Computed values

* Rh2Si (Pnma, no. 62): vdW-DF-cx cell length a 5.374 angstrom, b lattice parameter 3.934 angstrom, unit-cell edge length c 7.413 angstrom; vs observed: a = 5.41, b = 3.93, c = 7.38 Å (X-ray diffraction, on the paper's own axes)
* hexagonal perovskite Ba5Nb4O15, geometry optimized with r2SCAN: DD-r²SCANH with spin-orbit coupling calculated min. direct gap 4.92 eV; vs observed: smallest direct gap = 3.9 eV (powder, diffuse reflectance)
* Ag2CrO4 (Pnma, no. 62): rev-vdW-DF2 atomic volume 13.8 Å³/atom; vs observed: volume = 13.99 Å³/atom (diffraction)
* AlB2-type MnB2 (P6/mmm, no. 191): PBE+D3 enthalpy of formation -0.36 eV/atom; vs observed: formation enthalpy = -63.4 kJ/mol (at 298 K, by high-temperature solution calorimetry)
* zinc-blende BP: revTPSS isotropic shear modulus 163 GPa, orientation-averaged Young's modulus 368 GPa, isotropic Poisson ratio ν 0.128, single-crystal elastic constant C11 341 GPa, single-crystal elastic constant C12 76.9 GPa, single-crystal elastic constant C13 76.9 GPa; vs observed: shear modulus = 157 GPa (polycrystal, derived from nanoindentation modulus and X-ray bulk modulus), Young's modulus = 324 GPa, Poisson's ratio = 0.19, C11 = 315 GPa (zincblende), C12 = 100 GPa (293 K)
* gamma-Ge3N4 (Fd-3m, no. 227), geometry optimized with r2SCAN: TASK calculated E_gap 3.30 eV
* Lu5Si3 (P63/mcm): HSE06+D3 atomic volume 21.6 Å³/atom; vs observed: volume = 22.35 Å³/atom (diffraction)
* LiBO2 (P2_1/c, no. 14): vdW-DF3-opt2 atomic volume 9.2 Å³/atom; vs observed: volume = 9.26 Å³/atom (diffraction)
* Cs2MgSn3Se8 (P2_12_12_1, no. 19): vdW-DF-cx enthalpy of formation -0.74 eV/atom
* CaF2-type CoSi2: vdW-DF-cx atomic volume 12.6 Å³/atom; vs observed: volume = 12.87 Å³/atom (diffraction)
* orthorhombic Sb2Se3 (Pnma, no. 62), structure relaxed with r2SCAN+rVV10: PBE0 calculated E_gap 1.95 eV; vs observed: band gap = 1.2 eV (orthorhombic, 0 K, approximate)
* C (Fd-3m, no. 227): BEEF-vdW incompressibility 430 GPa; vs observed: bulk modulus = 442 GPa (diamond)